Benchmark for K3Bi2(PO4)3 (C2/c)

Volume
- calculated, r²SCAN: 14.23 Å³/atom
- expt.: 14.39 Å³/atom (293 K, diffraction)